C28H26Pb2 (space group P-1); HSE06+D3; volume: 10.8 Å³/atom
WFeIr2 (space group P4/mmm); MACE-MPA-0 (machine-learned potential); volume: 13.9 Å³/atom
Ga₆PAs₅ (space group C2); r2SCAN meta-GGA; volume: 22.3 Å³/atom
Kr (krypton) (space group P6₃/mmc); rVV10; volume: 42.0 Å³/atom
AgCoRhF6 (space group P312); AM05+U; volume: 14.1 Å³/atom
PdPtCo₃ (space group R3m), FM ordering; r2SCAN meta-GGA; volume: 12.8 Å³/atom
Ga₂Fe₅Mn (space group I4/mmm); GGA-PBEsol; volume: 11.5 Å³/atom
BiCoLa₄Sb (space group Amm2), -1.5% uniaxial strain parallel to [100]; MACE-MPA-0 (machine-learned potential); volume: 29.8 Å³/atom
Mg₂SbN₃ (space group C2/c); PET-OMat-S (machine-learned potential); volume: 13.1 Å³/atom
GeTe (germanium monotelluride) (space group I4/mmm); rVV10; volume: 29.2 Å³/atom [lab value: GeTe (Fm-3m): volume = 27.16 Å³/atom (diffraction)]
In₃Pt₂ (space group P3̄m1), -3% uniaxial strain parallel to [112̄0]; r2SCAN meta-GGA; volume: 20.0 Å³/atom
Ge₆SSe₃Te₂ (space group P3m1), biaxially strained by +2% in the (0001) plane; HSE06 hybrid DFT; volume: 24.5 Å³/atom
HfN (hafnium mononitride) (space group P6̄2m), biaxially strained by -1.5% in the (0001) plane; r2SCAN meta-GGA; volume: 12.3 Å³/atom [lab value: unstrained HfN (Fm-3m): volume = 11.53 Å³/atom (diffraction)]
Ni₈As₂P (space group C2/m), biaxially strained by +1.6% in the (001) plane; r2SCAN meta-GGA; volume: 11.5 Å³/atom
Cu₂PtPdO₄ (space group P2/m), -3% uniaxial strain parallel to [001]; MACE-MPA-0 (machine-learned potential); volume: 11.4 Å³/atom
Ta2CrFe (space group Fm-3m); r2SCAN meta-GGA; volume: 14.3 Å³/atom
BSe (space group R-3m); r²SCAN+rVV10; volume: 16.3 Å³/atom
AgCu₃O₄ (space group P2); r2SCAN meta-GGA; volume: 11.7 Å³/atom
Hf₂CN₄ (space group P3̄m1), biaxially strained by +2% in the (0001) plane; PET-OMat-S+D3(BJ) (machine-learned potential); volume: 12.5 Å³/atom
Mo₆NiTa₂ (space group C2/m); GGA-PBEsol; volume: 15.4 Å³/atom
GaFe₆Ge (space group P6̄m2); GGA-PBEsol; volume: 11.5 Å³/atom
AlAgPtRh (space group F4̄3m), pressure: 15 GPa; PET-MAD-S 1.6 (machine-learned potential); volume: 14.1 Å³/atom
Y₂LaCaTe₄ (space group Imma), ordered Imma structure with 46% unlike-atom pairs; GGA-PBEsol; volume: 29.8 Å³/atom
Ga₂La (space group P6/mmm); AM05; volume: 23.1 Å³/atom [lab value: volume = 23.79 Å³/atom (diffraction)]
AlZr₃C (space group Pm3̄m), biaxially strained by +1% in the (001) plane; N12; volume: 18.2 Å³/atom
Si₈Ge₃C₃Sn₂ (space group Pm), pressure: 4.5 GPa; GGA-PBEsol; volume: 17.0 Å³/atom
Hg₄MgSe₂Te₃ (space group R3m); r2SCAN meta-GGA; volume: 32.8 Å³/atom
HfW₂S₂Se₂Te₂ (space group P3m1); r²SCAN+D3(BJ); volume: 22.2 Å³/atom
C₃H₇NO₂S (cysteine) (space group P2₁2₁2₁); rVV10; volume: 9.4 Å³/atom [lab value: volume = 9.40 Å³/atom (30 K, diffraction)]
S (sulphur) (space group C2/c); r²SCAN+D3(BJ); volume: 24.5 Å³/atom [lab value: volume = 24.55 Å³/atom (163 K, diffraction)]
PbBaNCl (space group Pmm2), pressure: 1.5 GPa; GGA-PBEsol; volume: 25.3 Å³/atom
GaMn₆Ge (space group P4/mmm); HSE06 hybrid DFT (remark: doubtful); volume: 16.3 Å³/atom